First-principles data

| Crystal | Symmetry | System | Method | Remark | Result | experiment |
|---|---|---|---|---|---|---|
| ordered Mo₀.₆₂₅W₀.₃₇₅ | P4/mmm | - | r2SCAN | - | volume 15.7 Å³ per atom | - |
| AlCaSr₂ | P4mm | - | SevenNet-0 (machine-learned potential) | doubtful: it relaxed to a cell whose proportions differ from the given one's by over 8% | formation enthalpy -0.06 eV atom⁻¹ | - |
| K2WO2F4 | C2/m | - | optB88-vdW | doubtful | electron effective mass m* 7.09 m_0 | - |
| CuLuSe₂ | C2/m | - | HSE06 | - | calculated Eg (direct) 2.167 eV | - |
| Na2HgO2 | I4/mmm | -1.5% uniaxial strain along [100] | PBEsol | - | ΔE vs. the undeformed cell 0.915 meV/atom; applied uniaxial stress (σ > 0 for tension) -1.089 GPa | - |
| Br | P2₁/c | - | PBEsol0 | - | calculated Eg (direct) 2.931 eV | - |
| ZnMoB₄ | Immm | - | HSE06 | without LO-TO splitting | highest-frequency Γ mode without LO–TO splitting 937 cm^-1 | - |
| AuRh₂Mg₃ | Cmmm | - | r2SCAN+rVV10 | - | mean density of states in a window of roughly ±0.2 eV centred on EF 0.231 states/eV per atom | - |
| NbScO₄ | P2₁/c | - | r2SCAN | - | calculated Eg (direct) 2.508 eV | NbScO4 (P2/c): optical gap = 4.8 eV (from a fit with excitons, not a Tauc plot, at room temperature, by diffuse reflectance, on a powder) |
| TiAuAl | F-43m | - | r2SCAN | - | lowest ω_opt(Γ) (< 0 if imaginary) 227.8 cm^-1; directionally averaged lattice thermal conductivity κL at room temperature 24.57 W/m·K; mean κ_lat of the monoisotopic crystal at room temperature 25.02 W/m·K | - |
| Mg₂OS | Pmmn | at 6 GPa | vdW-DF2 | - | volume 14.0 Å³ per atom | - |
| Cd3STe2 | Imm2 | -3% biaxial strain in the (001) plane | DD-RSH-CAM | - | calculated Eg (direct) 1.564 eV | - |
| NaCl-type ScSb | - | - | PBEsol | - | unit cell dimension a 5.810 Å; density 5.646 g/cm3; mean distance to the closest neighbouring atom 2.905 Å; average distance from Sb to its 6 nearest neighbors 2.905 Å | a = 5.85 Å (rock salt) |
| Cd₄ZnBeTe₆ | Cm | - | PBEsol | - | B0 45 GPa | - |
| AlTa₂C | R3m | - | PET-OMat-S (machine-learned potential) | - | shear modulus (VRH average) 111.4 GPa; E_VRH 279.2 GPa; C11 332.8 GPa; C12 106.9 GPa; C13 128.8 GPa; C33 300.5 GPa | AlTa2C (P63/mmc): shear modulus = 121 GPa (polycrystal, experiment), Young's modulus = 292 GPa (polycrystal, experiment) |
| ordered SrTe₀.₂₅Se₀.₇₅ | R3̄m | lattice fixed to that of Ba₄TeSe₃ | HSE06 | - | calculated band gap 2.67 eV | - |